CsCl-type MgAg: theory against experiment

Band gap
- calculated, SCAN: 0.00 eV
- calculated, r2SCAN+rVV10: 0.00 eV
- calculated, PBEsol+D3: 0.00 eV
- calculated, PBE: 0.00 eV
- calculated, PBE+D4: 0.00 eV
- calculated, PBEsol: 0.00 eV
- calculated, PBE+SOC: 0.00 eV
- calculated, r2SCAN+D3(BJ): 0.00 eV
- calculated, BLYP: 0.00 eV
- calculated, LDA: 0.00 eV
- calculated, r²SCAN: 0.00 eV
- calculated, HSE06: 0.00 eV
- calculated, revPBE: 0.00 eV
- calculated, WC: 0.00 eV
- measured: 0 eV (metallic, no gap)

Density
- calculated, r²SCAN: 6.09 g/cm³
- calculated, PBE: 5.925 g/cm³
- calculated, PBEsol: 6.205 g/cm³
- measured: 6.033 g/cm³ (beta', single crystal, 300 K)
- measured: 6.05 g/cm³ (beta', single crystal, 250 K)
- measured: 6.07 g/cm³ (beta', single crystal, 200 K)

C11
- calculated, optB88-vdW: 84.43 GPa
- calculated, HSE06: 81.6 GPa
- calculated, PBE: 81.19 GPa
- calculated, revTPSS: 90.7 GPa
- calculated, PBE+D2: 95.81 GPa
- calculated, PBEsol+D3(BJ): 103.8 GPa
- calculated, revPBE: 74.4 GPa
- calculated, r²SCAN: 89.8 GPa
- calculated, LDA: 101 GPa
- calculated, PET-MAD-S 1.6 (machine-learned potential): 80.16 GPa
- calculated, LAK: 74.1 GPa
- calculated, MACE-MPA-0 (machine-learned potential): 70.64 GPa
- calculated, PBEsol: 90.94 GPa
- calculated, SevenNet-0 (machine-learned potential): 62.84 GPa
- measured: 85.35 GPa (beta', single crystal, 200 K)
- measured: 83.8 GPa (single crystal, 300 K, ultrasonic pulse-echo)

Thermal expansion at 300 K
- calculated, PBEsol: 20.64 10⁻⁶/K
- calculated, PBE: 22.46 10⁻⁶/K
- calculated, LDA: 19.19 10⁻⁶/K
- calculated, PET-OMAD-S (machine-learned potential): 23.11 10⁻⁶/K
- measured: 21 10⁻⁶/K (293 K)

C44
- calculated, BLYP: 37.4 GPa
- calculated, SevenNet-0 (machine-learned potential): 27.65 GPa
- calculated, PBE+D2: 48.22 GPa
- calculated, vdW-DF3-opt2: 50.2 GPa
- calculated, r²SCAN: 55.01 GPa
- calculated, PBE: 48.91 GPa
- calculated, r2SCAN+rVV10: 57.17 GPa
- calculated, PBEsol: 56.05 GPa
- calculated, revPBE: 45.5 GPa
- calculated, PW91: 48.17 GPa
- calculated, optB88-vdW: 46.8 GPa
- calculated, PBE+D3: 59 GPa
- calculated, HSE06: 50.8 GPa
- calculated, LDA: 60.6 GPa
- measured: 51.7 GPa (beta', single crystal, 77 K)

Volume
- calculated, PBE0: 18.44 Å³/atom
- calculated, EAM (force field): 19.67 Å³/atom
- calculated, PBE+D3(BJ): 17.45 Å³/atom
- calculated, r²SCAN: 17.97 Å³/atom
- calculated, r2SCAN+D4: 17.76 Å³/atom
- calculated, PBE+SOC: 18.7 Å³/atom
- calculated, PBEsol: 17.69 Å³/atom
- calculated, PBE: 18.52 Å³/atom
- calculated, r2SCAN+rVV10: 17.75 Å³/atom
- calculated, LDA: 16.96 Å³/atom
- calculated, PET-OMAD-S (machine-learned potential): 17.65 Å³/atom
- calculated, CHGNet 0.3.0 (machine-learned potential): 18.61 Å³/atom
- calculated, SevenNet-0 (machine-learned potential): 18.63 Å³/atom
- calculated, RPBE: 19.32 Å³/atom
- measured: 18.16 Å³/atom (diffraction)